Simulation summary

compound, symmetry, system, method, result, lab value
magnesite (MgCO3), -, -, r2SCAN0, single-crystal elastic constant C33 168 GPa; single-crystal elastic constant C44 62.6 GPa; single-crystal elastic constant C66 101 GPa, "C33 156 GPa (magnesite), C44 54.8 GPa (magnesite), C66 93 GPa (Brillouin scattering)"
half-Heusler ZrNiSn, "F-43m, #216", with r2SCAN cell and atomic positions, hybrid DFT (HSE06), calculated energy gap 0.58 eV, band gap 0.46 eV (activation of high-temperature resistivity)
cubic ZnTe, -, -, RPBE, a-axis length 6.266 Å, a = 6.104 Å (300 K)
cubic BaZrO3, -, -, hybrid DFT (HSE06), a-axis length 4.194 Å, a = 4.193 Å (cubic perovskite)
K2NiF4-type Sr2TiO4, -, -, r2SCAN+D3, a-axis length 3.875 Å; c 12.542 Å, "a = 3.88, c = 12.6 Å (K2NiF4 type, X-ray diffraction)"
rock-salt CaO, -, with r2SCAN cell and atomic positions, "r2SCAN with independent particles and HSE06's gap, at 589 nm", refractive index n 1.84; Δn 0.000, "refractive index 1.837 (cubic, 293 K)"
half-Heusler MnIrSn, -, -, vdW-DF-cx, a-axis length 6.077 Å, a = 6.182 Å (diffraction)
CdCl2-type CoCl2, "R-3m, #166", -, r2SCAN0, m_spin(Co) 2.73 Bohr magnetons, "ordered moment 3.1 μB (rhombohedral, for Co, neutron diffraction)"
rock-salt TiC, "Fm-3m, #225", -, BLYP, B0 233 GPa, "bulk modulus 242.2 GPa (NaCl structure, from elastic constants)"
Na2CdGe2S6, Cc, on the r2SCAN structure, TASK, calculated energy gap 3.47 eV, -
RhSb3, Im-3, -, HSE06+D3, isotropic shear modulus 67.6 GPa; Young's modulus (isotropic average) 170 GPa; polycrystalline Poisson's ratio ν 0.257; single-crystal elastic constant C11 229 GPa; single-crystal elastic constant C12 60.2 GPa; single-crystal elastic constant C13 60.2 GPa, -
HgSb4S8, C2/c, -, hybrid DFT (HSE06), volume 26.1 Å^3/atom, volume 24.23 Å³/atom (diffraction)